Benchmark for AlSeBr7 (Pc)

### Volume
| source | value | notes |
|---|---|---|
| r²SCAN+rVV10 | 33.45 Å³/atom | calculated |
| expt. | 34.65 Å³/atom | diffraction |